DFT results

PBEsol run on In4SnSe8 (space group R3m), -1.5% uniaxial strain along [1-100] finished: volume = 27 Å³ per atom
LDA run on HgMnTe2 (space group P3m1) (remark: not the ground state) finished: volume = 31 Å³ per atom
PBEsol run on K2ZnCoH6 (space group P-3m1) finished: volume = 13 Å³ per atom
SevenNet-0+D3(BJ) (machine-learned potential) run on Ba2CaTe3 (space group P-3m1) finished: volume = 38 Å³ per atom
rev-vdW-DF2 run on KOsO3 (space group Pm-3m) finished: volume = 12 Å³ per atom
MACE-MPA-0 (machine-learned potential) run on BeMgHgSe3 (space group Cm) finished: volume = 25 Å³ per atom
HSE06 run on Ta3Nb4 (space group I4/mmm) finished: volume = 18 Å³ per atom
HSE06 run on CoNb2O6 (cobalt(II) niobate) (space group P42/mnm) finished: volume = 11 Å³ per atom; vs experiment: CoNb2O6 (Pbcn): volume = 11.32 Å³/atom (diffraction)
LDA run on Zn6SSeTe4 (space group Cm) finished: volume = 25 Å³ per atom
HSE06 run on Pd6NiBi (space group P4/mmm) (remark: doubtful) finished: volume = 16 Å³ per atom
PET-OMAD-S (machine-learned potential) run on ordered Pd2Al1.5Ga1.5 (space group Pm), Pm order with 61% unlike pairs finished: volume = 16 Å³ per atom
GFN1-xTB (tight binding) run on Ti7NbS8 (space group P-6m2) finished: volume = 15 Å³ per atom
PBEsol run on NbRh3B (space group Pm-3m) finished: volume = 13 Å³ per atom
PBEsol run on Mn5Te4 (space group I4/m), spins ferromagnetic (remark: doubtful: it relaxed to a cell whose proportions differ from the given one's by over 8%) finished: volume = 18 Å³ per atom
HSE06 run on NaNbWO6 (space group P-421m), +1% biaxial strain in the (001) plane finished: volume = 13 Å³ per atom
PBEsol run on Hf4SnC2As (space group P-6m2) finished: volume = 16 Å³ per atom
CHGNet 0.3.0+D3(BJ) (machine-learned potential) run on Cs2KSnOF5 (space group I4mm), -2.4% uniaxial strain along [110] finished: volume = 20 Å³ per atom
PET-MAD-S 1.6 (machine-learned potential) run on Rb2NbI6 (space group Fm-3m) finished: volume = 42 Å³ per atom
PET-MAD-S 1.6 (machine-learned potential) run on CdMoIr2 (space group P4/mmm) finished: volume = 16 Å³ per atom
LDA run on hcp argon (space group P63/mmc) finished: volume = 30 Å³ per atom
r2SCAN run on Fe2GaC (space group P-6m2), -2% biaxial strain in the (10-10) plane (remark: doubtful) finished: volume = 10 Å³ per atom
r2SCAN run on Co3Ni2Cu2 (space group R3m), at 3 GPa finished: volume = 11 Å³ per atom
SevenNet-0 (machine-learned potential) run on Pd2Si (space group P-62m) finished: volume = 15 Å³ per atom; vs experiment: volume = 13.94 Å³/atom (diffraction)
HSE06 run on Sr2Ni6Sn (space group C2/m), -0.5% uniaxial strain along [100] finished: volume = 17 Å³ per atom
MACE-MPA-0 (machine-learned potential) run on MgGaF5 (space group C2/c) finished: volume = 12 Å³ per atom
BEEF-vdW run on Ti2Al3Pt3 (space group R-3m) finished: volume = 16 Å³ per atom
HSE06 run on PbTl2Se2O8 (space group R-3m) finished: volume = 17 Å³ per atom
PBEsol run on Ti3IrPd2Ge2Si (space group Amm2) finished: volume = 15 Å³ per atom
LDA run on ordered In0.5Ga0.25Al0.25Sb (space group Amm2), +1% biaxial strain in the (001) plane finished: volume = 31 Å³ per atom
r2SCAN run on Cd6SnS3Se4 (space group Cm), +1% biaxial strain in the (001) plane finished: volume = 23 Å³ per atom
PBEsol run on Ta6Pt7 (space group R-3m) finished: volume = 16 Å³ per atom
PBEsol run on Fe5RuPd4 (space group Cmmm), -3% biaxial strain in the (100) plane finished: volume = 13 Å³ per atom